Simulation summary

| Compound | Space group | Case | Functional | Remark | Result | lab value |
|---|---|---|---|---|---|---|
| AgCuTl2S4 | I-42m | +3.6% biaxial strain in the (001) plane | LDA | - | lowest zone-center optical phonon frequency (negative if imaginary) 43.96 cm-1 | - |
| Ni5Au | #123 | - | PET-OMat-S (machine-learned potential) | - | bulk modulus B0 187 GPa | - |
| Ga5P3AsSb | #160 | - | GGA-PBEsol | doubtful | κL,c(300 K) 10.10 W/(m K) | - |
| wurtzite GaAs | - | +3% (11-20) biaxial strain, out-of-plane dimension fixed | HSE | without LO-TO splitting | highest-frequency Γ mode without LO–TO splitting 255 cm-1 | GaAs (P63mc): highest zone-centre phonon = 267 cm⁻¹ (nanostructure, Raman scattering at room temperature) |
| SrMg2Se3 | #71 | lattice fixed to that of CaMg2Se3 | SG4 | - | static relative permittivity 18.2 | - |
| BiSbO4 | #88 | - | HSE | - | E_form -1.22 eV/atom | - |
| CoNi2Cu | R-3m | - | HSE | - | electronic density of states near the Fermi level (within about 0.2 eV) 0.453 states/eV per atom; spin polarization around the Fermi energy -50.75 %; highest spin moment of any atom 2.168 μ_B | - |
| C49 ZrSi2 | - | - | r²SCAN | - | V/N 16.8 Å^3/atom | volume = 16.71 Å³/atom (diffraction) |
| V6Ga2C | #71 | - | PET-OMat-S (machine-learned potential) | - | lowest zone-center optical phonon frequency (negative if imaginary) 84.97 cm-1 | - |
| Ge4S5O3 | #1 | - | r²SCAN | - | ⟨ε∞⟩ 4.464; n_avg (long-wavelength limit, mean over directions) 2.113 | - |
| Sc3Se2S | Immm | +2% uniaxial strain along [001], other dimensions held | GGA-PBEsol | - | electronic density of states near the Fermi level (within about 0.2 eV) 0.534 states/eV per atom; elastic strain energy 3.310 meV/atom; uniaxial stress σ (positive in tension) 2.752 GPa | - |
| LaFeIrSi2 | I-4m2 | - | LDA | doubtful: it includes the strain energy of another functional's geometry | E_form -0.88 eV/atom | - |
| Ni3Sn | #194 | - | AM05 | - | E_form -0.25 eV/atom | formation enthalpy = -99.6 kJ/mol (LT, 298 K, nominal composition Ni0.74Sn0.26, tin solution calorimetry) |
| La2PTe | #166 | - | r²SCAN | - | lowest zone-center optical phonon frequency (negative if imaginary) 98.61 cm-1; phonon contribution to the basal-plane electrical resistivity at 300 K 26.62 μΩ-cm; phonon-limited resistivity along the c axis at 300 K 50.13 μΩ-cm; λep 0.282; electronic mean free path at T = 300 K 7.714 nm | - |
| YVO4 | #63 | - | GGA-PBEsol | without LO-TO splitting | highest-frequency Γ mode without LO–TO splitting 938 cm-1 | YVO4 (I41/amd): highest zone-centre phonon = 892 cm⁻¹ (Raman scattering) |
| GaAlB2Sb4 | #25 | +3% (001) biaxial strain, out-of-plane dimension fixed | r²SCAN | - | lowest zone-center optical phonon frequency (negative if imaginary) 71.63 cm-1 | - |
| LiK2BiF6 | #148 | - | HSE | doubtful | harmonic average of the effective mass of holes over crystal directions 2.937 m₀ | - |
| Pd2CuSn4 | #166 | -0.8% (10-10) biaxial strain | MACE-MPA-0 (machine-learned potential) | - | elastic strain energy 0.599 meV/atom; direction-averaged in-plane stress σip (positive for tension) -0.563 GPa | - |
| PbAg2SiS3Se | #1 | - | r²SCAN | - | V/N 23.2 Å^3/atom | - |
| Ti4Si3Pd | #123 | - | HSE | - | electronic density of states near the Fermi level (within about 0.2 eV) 0.440 states/eV per atom | - |
| Ti3Nb2Zn | #65 | - | MACE-MPA-0 (machine-learned potential) | doubtful: it relaxed to a cell whose proportions differ from the given one's by over 8% | bulk modulus B0 106 GPa | - |
| AlB2N3 | #44 | at 6 GPa | r²SCAN | - | lattice constant a 2.705 Å; lattice parameter b 8.129 Å; c-axis lattice parameter 3.891 Å; theoretical density 3.518 g/cm³; mean nearest-neighbour distance 1.606 Å; shortest B–neighbor distance in the first coordination shell 1.563 Å | - |
| Ca2Rh | Fm-3m | - | r²SCAN | - | bulk modulus B0 43 GPa | - |
| Ba2ScBiO6 | R-3 | +2% biaxial strain in the (0001) plane | M05-2X | - | calculated energy band gap 6.63 eV | - |